First-principles data

At the HISS level, Y2Zn6Ga [P-3m1] shows a computed energy gap of 0.00 eV.
According to DFT (r2SCAN), ordered Hf0.75Zr0.25O2 [P2/m, no. 10] has a computed energy gap of 4.33 eV.
At the r2SCAN+D3(BJ) level, ordered In0.4Al0.6As0.6P0.4 [Imm2, no. 44] (P = 2 GPa) shows a computed energy gap of 1.55 eV.
According to GW (G₀W₀@HSE06), GaBiTeSe [Cm, no. 8] has a computed energy gap of 0.37 eV.
At the rVV10 level, CuCN [R3m] (on the lattice of AgCN) shows a computed energy gap of 2.60 eV.
At the EV93 level, ordered Hg0.125Zn0.875S0.75Te0.25 [P3m1, no. 156] shows a computed energy gap of 0.58 eV.
At the DD-RSH-CAM level, thallium(I) iodate [R3m, no. 160] shows a computed energy gap of 5.07 eV.
At the TM level, YTaSbO [P4/nmm, no. 129] shows a computed energy gap of 0.00 eV.
At the DD-r2SCANH level, BaMg2P2O8 [P-3, no. 147] shows a computed energy gap of 9.06 eV.
At the hybrid DFT (HSE06) level, RbScTe2 [P63/mmc, no. 194] (ε_biax = +1.6% in the (0001) plane, all other strains zero) shows a computed energy gap of 1.80 eV.
At the DD-RSH-CAM level, Rb2PdAsP [P21/m, no. 11] (under biaxial strain of +2.4% in the (001) plane) shows a computed energy gap of 1.94 eV.
At the optPBE-vdW level, MoCu2 [Cmcm, no. 63] (using the TiCu2 cell parameters) shows a computed energy gap of 0.00 eV.
According to hybrid DFT (HSE06), PbSn2ZnS4 [Cm, no. 8] has a computed energy gap of 1.62 eV.
According to r2SCAN+D3(BJ)-ATM+SOC, RbKNaRhH6 [P3m1, no. 156] has a computed energy gap of 3.22 eV.
At the DFT (r2SCAN) level, ZrCuGa [P-6m2, no. 187] shows a computed energy gap of 0.00 eV.
According to hybrid DFT (HSE06), Tl2WCl6 [Fm-3m, no. 225] has a computed energy gap of 0.00 eV.
Measurements on TiSi2 (Fddd) find a band gap of 0 eV (face-centred orthorhombic, a metal, no gap). At the HISS level, C54 titanium disilicide [Fddd, no. 70] shows a computed energy gap of 0.00 eV.
At the MS2 level, CsLiCdS2 [P3m1] shows a computed energy gap of 2.05 eV.
According to hybrid DFT (HSE06), ordered Sc0.25Al0.75N [R3m, no. 160] (under biaxial strain of -0.75% in the (0001) plane) has a computed energy gap of 4.18 eV.
According to CAM-B3LYP, ordered In0.75Al0.25Sb0.25As0.75 [Pmm2, no. 25] (P = 2 GPa) has a computed energy gap of 2.89 eV.
According to HISS, Ga4Al3P7 [R3m, no. 160] has a computed energy gap of 2.37 eV.
Experiment gives InS (Pnnm) a band gap of 1.9 eV (single crystal, 300 K, optical measurements). According to TASK, InS [Pnnm] has a computed energy gap of 2.35 eV.
According to DFT (r2SCAN), Nb3Mo2Ru [P4/mmm, no. 123] (using the V3Mo2Ru cell parameters) has a computed energy gap of 0.00 eV.
According to DFT (r2SCAN), NiCu2 [P-3m1] (+2.25% uniaxial strain along [11-20]) has a computed energy gap of 0.00 eV.
At the DD-RSH-CAM level, GaAl2PAs2 [I-4m2, no. 119] (under biaxial strain of +3.6% in the (001) plane) shows a computed energy gap of 1.67 eV.
According to vdW-DF-C09, Cd5S2Se2Te [R3m] has a computed energy gap of 0.00 eV.
According to AM05, Lu4SnC2Bi [P-6m2] has a computed energy gap of 0.00 eV.
According to hybrid DFT (HSE06), Hf5W [P4/mmm, no. 123] has a computed energy gap of 0.00 eV.
According to hybrid DFT (HSE06), Ba3FeBi2O9 [P-3m1, no. 164] has a computed energy gap of 0.00 eV.
At the GW (G₀W₀@r2SCAN) level, KNa4CuO2Se [P4/mmm, no. 123] shows a computed energy gap of 3.15 eV.
According to B1WC, Cd2SnO4 [Pbam] (+2.4% shear strain between [001] and [010]) has a computed energy gap of 1.87 eV.
Experiment gives ZnGeN2 (orthorhombic, Pna21) a band gap of 3.3 eV. At the GW (G₀W₀@r2SCAN) level, chalcopyrite zinc germanium nitride shows a computed energy gap of 3.04 eV.